Calculated properties

ordered Ge₀.₅Si₀.₅O₂ [P2₁/c], (001) surface plane, 7.0 Å thin film; DFT-PBEsol; computed energy band gap: 2.9 eV
Al12As9SbP2 [Pm], neutral Al vacancy (site 6 of 9), 24-atom cell; DFT-PBE; average outward movement of the atoms coordinating the defect site: -0.109 Å; displacement d_max of the most displaced host atom: 0.195 Å
ordered Mg₀.₅Zn₀.₅O [P3m1], neutral Zn vacancy (VZn), 36-atom cell, μi = μi(pure element); DFT-PBEsol; formation energy: 5.8 eV
PbSiC₂ [P3m1], neutral Li interstitial (Liᵢ), 36-atom cell, μi = μi(pure element); DFT-PBEsol; formation energy: 0.7 eV
SiO₂, thin film exposing the (001) face, thickness ~8 Å, Ge replacing the outermost Si atoms; DFT-HSE06; computed minimum direct band gap: 2.863 eV
NbSSe [P6̄m2], Mo substituting for Nb (MoNb) (next to 6 S), on 1 of 8 sublattice sites; DFT (LDA); average DOS within approximately ±0.4 eV of the Fermi level: 0.637 states/eV per atom
RbZrFeAs₂ [I4̄m2], (100) surface plane, 4.2 Å thin film; DFT-PBEsol; E_surf: 0.8 J/m2
Na3Ag2Cl5 [Immm], neutral Ag vacancy, 30-atom cell, from the pure elements; PBE+D3 (remark: doubtful: it includes the strain energy of another functional's geometry); formation energy: 0.9 eV
Bi3Sb3Se3Te2S4, sheet; PET-OMat-S (machine-learned potential) (remark: doubtful: the cell and its end members may not have kept one structure); E_mix (reference: BiSbSeTe₂ and BiSbSeS₂ sheets of the same type): -0.345 meV/atom
ordered Mg₀.₂₅Zn₀.₇₅O [Pmm2], N substituting for O (NO) (next to 2 Mg and 2 Zn), 12.5% N doping; DFT-PBEsol; cell parameter a: 3.224 Å; lattice parameter b: 6.452 Å; length of lattice vector c: 4.587 Å; ⟨dNN⟩ (dopant site, 4-fold coordination): 1.976 Å; lattice volume change on a per-atom basis: 0.698 %
AlBSb₂ [R3m], neutral Al on the B site (AlB), periodic cell with 28 atoms; DFT-r2SCAN; average DOS within approximately ±0.4 eV of the Fermi level: 0.034 states/eV per atom
wurtzite GaP, (101̄0) surface plane, 10.1 Å thin film; DFT-PBE; E_surf: 0.6 J/m2 [measured: GaP (F-43m): surface energy 2.6 J/m² (single crystal, (100) face, indentation bend fracture)]
SnO [Pmn2₁], 2D sheet, 2L; HSEsol; computed energy band gap: 2.9 eV [measured: SnO (P4/nmm): optical gap 4.2 eV (nanostructure, 1 layer, electron energy-loss onset)]
ordered HgSe₀.₅Te₀.₅ [P3m1], (112̄0) surface plane, 4.5 Å thin film; DFT-HSE06; computed energy band gap: 2.2 eV
InAl₅N₆ [Cm], Pb substituting for Al (PbAl) (site 4 of 5), on 1 of 10 sublattice sites; PET-OMat-S (machine-learned potential); substitutional energy: 5.6 eV
V₂CB [P4/mmm], (110) surface plane, 8.4 Å thin film; CHGNet 0.3.0 (machine-learned potential); E_surf: 1.4 J/m2